- ordered Mg0.25Cd0.25Hg0.5S (Pmm2, no. 25): SCAN+rVV10 energy of formation -0.71 eV per atom
- Ga3Ca3Si2SbO14 (P321, no. 150), +3% biaxial strain in (0001), no Poisson relaxation: PBEsol energy relative to the unstrained cell 14.22 meV/atom, mean in-plane stress, positive in tension 6.179 GPa
- huntite-type Al3YB4O12, at p = 4 GPa: HLE17 (remark: doubtful) mean electron mass 4.23 electron masses
- MnScCl5 (C2/c, no. 15), udud magnetic order: HSEsol (remark: doubtful: the step to a band edge, which was taken from another method's bands, may not hold here) calculated band gap 4.44 eV
- W2TaBC (Pmc21, no. 26): LDA calculated band gap 0.00 eV
- Mg3Zn3P4 (P-43m): r2SCAN energy of formation -0.37 eV per atom
- Ba2ZrS2Te2 (I4/mmm), +1.5% uniaxial strain along [001]: SevenNet-0 (machine-learned potential) volume 32.7 Å³ per atom
- ZrPt2TeSe5 (Cm, no. 8): PBEsol volume 23.8 Å³ per atom
- AlCuSiTe4 (I-4, no. 82), -1% equibiaxial strain in (001): HSE06 lattice constant a 6.037 Å, lattice constant c 11.33 Å, density 5.060 g/cm³, mean distance to the nearest neighbour 2.550 Å, shortest distance from Si to its first shell of neighbours 2.525 Å, longest distance from Si to its first shell of neighbours 2.525 Å [lab value: unstrained AlCuSiTe4 (tetragonal): density 4.86 g/cm³ (calculated from X-ray cell)]
- HfSnS3Se (Pm): HSE06+D3(BJ) calculated smallest direct gap 1.326 eV, hole mass (harmonic mean over directions) 0.490 m_e
- MnKBr6 (R-3, no. 148): r2SCAN volume 32.4 Å³ per atom
- BaSrAl2F10 (Imm2): PBEsol (remark: doubtful: it relaxed to a cell whose proportions differ from the given one's by over 8%) volume 14.9 Å³ per atom
- orthorhombic Mo2C, +1.5% equibiaxial strain in (100): r2SCAN lattice constant a 4.655 Å, lattice constant b 6.149 Å, lattice constant c 5.288 Å, density 8.948 g/cm³, mean distance to the nearest neighbour 2.103 Å, shortest distance from C to its first shell of neighbours 2.103 Å [lab value: Mo2C (orthorhombic beta phase, Pbcn): a = 4.733, b = 6.029, c = 5.205 Å (300 K, Pbcn setting, powder XRD, on the paper's own axes); unstrained Mo2C (α, Pbcn): density 8.9 g/cm³]
- ZnCl2, two-dimensional crystal, under an in-plane biaxial strain of +1.5%: PET-OMAD-S (machine-learned potential) (remark: without LO-TO splitting) top optical phonon 259 cm⁻¹
- Zn4RuLu (F-43m, no. 216): PET-OMat-S (machine-learned potential) energy of formation -0.30 eV per atom
- CoFe2 (I4/mmm, no. 139): MEAM (force field) volume 11.6 Å³ per atom
- CBr2Se4 (Pna21, no. 33), uniaxial strain ∥ [010]: +1.5%: rVV10 (remark: doubtful: it relaxed to a cell whose proportions differ from the given one's by over 8%) volume 27.2 Å³ per atom [lab value: unstrained CBr2Se4 (Pna21): volume 26.82 Å³/atom (diffraction)]
- ordered In0.5Ga0.5S0.5Te0.5 (Ima2, no. 46), at p = 4.5 GPa: r2SCAN lattice constant a 6.659 Å, lattice constant b 7.531 Å, lattice constant c 7.740 Å, density 5.890 g/cm³, mean distance to the nearest neighbour 2.718 Å, longest distance from Ga to its first shell of neighbours 3.329 Å
- Cr2FeSrO8 (P-3m1, no. 164), uniaxial strain ∥ [11-20]: -2%: HSE12s largest spin moment on one atom 4.251 μB
- CaSrNI (P-6m2, no. 187), P3m1 ordering, 0% unlike pairs: HSE06 calculated band gap 3.02 eV
- SrPdS2O (Cmcm), on the lattice of SrNiS2O: PBEsol calculated band gap 0.00 eV
- Sc6SiTe4S (C2/m, no. 12): PBEsol energy of formation -1.27 eV per atom
- CuAg5 (P4/mmm, no. 123): PBEsol lattice constant a 2.850 Å, lattice constant c 11.64 Å, density 10.58 g/cm³, mean distance to the nearest neighbour 2.756 Å
- Ni3Mn3Sc5Mg (Imm2, no. 44): PET-OMat-S (machine-learned potential) (remark: without LO-TO splitting) top optical phonon 258 cm⁻¹